DFT results

compound; symmetry; system; functional; volume [Å³/atom]; measured
TiRuAl3; P3m1; -; MS-PBEl; 17; -
SrAg₂S₂; I4₁/amd, #141; -0.75% strain applied along the [100] axis; hybrid DFT (HSE06); 24; -
SrMoO4; I4/mcm; -; DFT-PBEsol; 14; SrMoO4 (I41/a): volume = 14.71 Å³/atom (diffraction)
B2 strontium oxide; -; -; hybrid DFT (HSE06); 15; SrO (Fm-3m): volume = 17.01 Å³/atom (diffraction)
Hf₅Cd₄Al; P4/mmm, #123; ε_biax = +1.5% in the (001) plane; DFT-PBEsol; 20; -
OsP; Pnma, #62; -; SevenNet-0 (machine-learned potential); 15; -
HfTiW₂C₃; Cm, #8; -; DFT (r2SCAN); 12; -
SnSi₇; R3̄m, #166; -; DFT (r2SCAN); 21; -
Ge₅Si₄C; Imm2, #44; ε_biax = -0.5% in the (001) plane; DFT (r2SCAN); 19; -
AuPd₄; I4/mmm, #139; -; DFT-PBEsol; 15; -
Sn₃PtS₇Te; R3m, #160; +2% strain applied along the [0001] axis; hybrid DFT (HSE06); 24; -
Zr₄AlCN₄; Imm2, #44; -; MACE-MPA-0 (machine-learned potential); 12; -
C₄₀H₂₄S₂; P1̄, #2; at a pressure of 1 GPa; rVV10; 10; C40H24S2 (P-1) at ambient pressure: volume = 10.57 Å³/atom (200 K, diffraction)
SrNiPdSi; P6̄m2, #187; -; SevenNet-0 (machine-learned potential); 20; -
PdCrSe4; P2/m; spins alternating (010) planes; rev-vdW-DF2; 20; -
Mg₄IrPtAl₂; P6̄m2, #187; at a pressure of 6 GPa; DFT (r2SCAN); 17; -
Zn2PbSe4; I-42m; -; SevenNet-0 (machine-learned potential); 27; -
Hf₄N₃; C2/m, #12; ε_biax = -3% in the (001) plane; r²SCAN+D3(BJ)-ATM; 13; -
VRuFe2; P4/mmm; -; DFT-PBEsol; 12; -
Al5P2AsSb2; Imm2; at 6 GPa; MACE-MPA-0+D3(BJ) (machine-learned potential); 22; -
MnCo₂PtNi₄; P4/mmm, #123; -; DFT-PBEsol; 11; -
Rb₂NiBrCl₂I; Amm2, #38; -; DFT-PBEsol; 34; -
dimolybdenum nitride (Mo₂N); P4₂/mnm, #136; -; DFT-PBEsol; 12; Mo2N (I41/amd): volume = 11.76 Å³/atom (diffraction)
Ba₃SiS₄O; R3m, #160; -; PBEsol+D3; 27; -